DFT results

trigonal In6AsN5 [P31m] by LDA (remark: doubtful: it includes the strain energy of another functional's geometry) -> heat of formation -0.10 eV per atom
ZrV2Se4Te2 [P3m1], no spin by mBEEF -> density of electronic states g(E) within roughly 0.4 eV on either side of the Fermi level 0.689 states/eV per atom
monoclinic Mo2S3 [P21/m], (001)-plane biaxial strain: +1.5% by r²SCAN -> volume per atom 17.0 Å3/atom; vs observed: unstrained Mo2S3 (P21/m): volume 16.48 Å³/atom (diffraction)
hexagonal ZnPo [P63mc] by LDA -> volume per atom 30.2 Å3/atom; vs observed: ZnPo (F-43m): volume 31.39 Å³/atom (diffraction)
BaLaFe2O5 [P4/mmm] by SevenNet-0 (machine-learned potential) (remark: without LO-TO splitting) -> top zone-centre optical mode 429 cm-1
cubic Hf4BO3 [Pm-3m] by r²SCAN -> heat of formation -2.04 eV per atom
orthorhombic AuK4I2Cl [Imma] by DD-PBE0 -> computed band gap 4.81 eV
monoclinic FeMn5 [Cm], (100)-plane biaxial strain: -0.8% by PBEsol -> volume per atom 10.1 Å3/atom
orthorhombic InIrPdCa2 [Pnma] by PBEsol -> volume per atom 21.8 Å3/atom
orthorhombic AlNi3CuTi [Amm2] by SOGGA -> density of electronic states g(E) within roughly 0.2 eV on either side of the Fermi level 0.733 states/eV per atom
orthorhombic Ti4C3O [Cmmm] by HSE06 -> volume per atom 9.9 Å3/atom
orthorhombic Mo3WNb3 [Fmm2], -2.25% strain applied along the [010] axis by optB88-vdW -> computed band gap 0.00 eV